First-principles data

- YAl₄BN₆ (P3m1, trigonal): HSE06@PBE calculated band gap 3.20 eV
- SnZrO3 (Pm-3m): PET-OMat-S (machine-learned potential) volume 14.5 Å³ per atom
- indium gallium nitride (InGaN₂) (P3m1, trigonal), under biaxial strain of +2% in the (101̄0) plane, other dimensions fixed: GFN1-xTB (tight binding) energy relative to the unstrained cell 7.333 meV/atom, mean in-plane stress, positive in tension 3.789 GPa
- sodium strontium bismuth oxide (NaSr₃BiO₆) (R3̄c, rhombohedral), uniaxial strain ε = -1.2% along [11̄00]: PBE lattice constant a 10.01 Å, lattice constant c 11.91 Å, density 5.653 g/cm³, mean distance to the nearest neighbour 2.270 Å, shortest distance from Na to its first shell of neighbours 2.472 Å, longest distance from Na to its first shell of neighbours 2.500 Å
- cubic cadmium fluoride, +2.4% biaxial strain parallel to (111): PBE energy relative to the unstrained cell 3.551 meV/atom, mean in-plane stress, positive in tension 1.917 GPa
- HfHgGa (P-6m2): PET-OMAD-S (machine-learned potential) formation energy -0.22 eV per atom
- intermetallic Mo₉PtCoCu (P4mm, tetragonal): MACE-MPA-0 (machine-learned potential) lowest optical phonon at the zone centre (negative if imaginary) 65.22 cm⁻¹
- NbW (P3m1): r2SCAN formation energy 0.38 eV per atom
- Tl3BiSe3 (R3m): PBE volume 33.0 Å³ per atom
- yttrium scandium gallium nitride (YScGaN₃) (P3m1, trigonal): r2SCAN density 5.757 g/cm³, mean distance to the nearest neighbour 2.252 Å, lattice constant a 3.248 Å, lattice constant c 7.752 Å, mean distance from the Ga site to its 6 nearest neighbours 2.209 Å
- PbGeS₂ (Pmc2₁, orthorhombic): rev-vdW-DF2 calculated band gap 1.08 eV
- intermetallic BaZrIn₆ (P4/mmm, tetragonal), uniaxial strain ε = +2% along [001]: revPBE density of states within about 0.2 eV of the Fermi level 0.536 states/eV per atom, energy relative to the unstrained cell 1.638 meV/atom, uniaxial stress, positive in tension 0.934 GPa
- hafnium tin selenide (HfSnSe₄), two-dimensional crystal: HSEsol (remark: doubtful: the step to a band edge, which was taken from another method's bands, may not hold here) ionization energy 6.40 eV
- HfZrSn2Se8, sheet, -2.4% uniaxial strain along a shortest lattice vector: PBEsol (remark: doubtful) energy relative to the unstrained cell 2.760 meV/atom
- yttrium titanium tin oxide (Y₄Ti₃SnO₁₄) (R3̄m, rhombohedral), [11̄00]–[112̄0] shear strain: +1.5%: rev-vdW-DF2 calculated band gap 3.03 eV
- TaZrCN (P3m1, trigonal), uniaxial strain ε = +2.4% along [11̄00]: PBEsol mean transverse strain -0.484 %
- Ta3CN2 (Amm2), +1.6% uniaxial strain along [100]: PBEsol volume 11.6 Å³ per atom
- ytterbium magnesium antimonide (YbMg₂Sb₂) (P3̄m1, trigonal), -0.75% biaxial strain parallel to (0001): HSE06 (remark: 4f levels left out) calculated band gap 1.26 eV
- Sn2Cd2Se3Te (P4/mmm): PET-OMAD-S (machine-learned potential) elastic constant C44 15.18 GPa, Poisson's ratio (Hill average) 0.305, longitudinal speed of sound in a polycrystal 3.579 km/s, transverse speed of sound in a polycrystal 1.895 km/s, elastic Debye temperature 214.6 K
- InGa₃As₃Sb (Amm2, orthorhombic): PBEsol lattice constant a 4.165 Å, lattice constant b 8.346 Å, lattice constant c 11.80 Å, density 5.432 g/cm³, mean distance to the nearest neighbour 2.501 Å, shortest distance from Ga to its first shell of neighbours 2.461 Å
- barium cobalt chromium oxide (Ba₃CoCrO₆) (R3̄c, rhombohedral): PBE+U largest spin moment on one atom 2.950 μB
- intermetallic NiPt (R3̄m, rhombohedral): LAK (remark: doubtful: it includes the strain energy of another functional's geometry) formation energy -0.21 eV per atom; vs expt.: NiPt (P4/mmm): formation enthalpy -19 kJ/mol (298 K, calorimetry)
- Cd₈S₄Se₃Te (Pm, monoclinic), uniaxial strain ε = +2% along [001]: MACE-MPA-0+D3(BJ) (machine-learned potential) energy relative to the unstrained cell 1.637 meV/atom, uniaxial stress, positive in tension 0.956 GPa
- Mn₂AsBr (P3m1, trigonal): rVV10 lattice constant a 4.002 Å, lattice constant c 6.779 Å, density 4.673 g/cm³, mean distance to the nearest neighbour 2.488 Å, shortest distance from Mn to its first shell of neighbours 2.415 Å, longest distance from Mn to its first shell of neighbours 2.793 Å
- zirconium nitride (P6₃/mmc, hexagonal), -1.6% biaxial strain parallel to (0001): r2SCAN (remark: doubtful) mean Fermi velocity 4.788 10⁵ m/s
- TaTi₃Si₃Ge (Pm, monoclinic): LDA density of states within about 0.2 eV of the Fermi level 0.600 states/eV per atom
- tantalum tungsten carbide (Ta₅W₂C₇) (R3̄m, rhombohedral), under biaxial strain of +2.25% in the (0001) plane, other dimensions fixed: PBE density of states within about 0.4 eV of the Fermi level 0.385 states/eV per atom, energy relative to the unstrained cell 25.58 meV/atom, mean in-plane stress, positive in tension 15.75 GPa
- cubic perovskite NiAgF₃ (Pm3̄m, cubic): MACE-MPA-0 (machine-learned potential) shear modulus (Hill average) 41.83 GPa, Young's modulus (Hill average) 109.8 GPa, elastic constant C11 166.1 GPa, elastic constant C12 62.97 GPa, elastic constant C44 36.35 GPa, Poisson's ratio (Hill average) 0.312
- intermetallic RhCuAl₄ (P4/mmm, tetragonal): rSCAN density of states within about 0.2 eV of the Fermi level 0.421 states/eV per atom
- monoclinic HfO2 (P21/c), -1.2% biaxial strain in the (001) plane: PBE (remark: doubtful) hole mass (harmonic mean over directions) 2.682 m_e
- intermetallic PtNi₃ (C2/m, monoclinic), uniaxial strain ε = +2% along [010]: PBE volume 12.3 Å³ per atom
- intermetallic Zr₂V₂WRe (C2/m, monoclinic): PBEsol density of states within about 0.2 eV of the Fermi level 0.803 states/eV per atom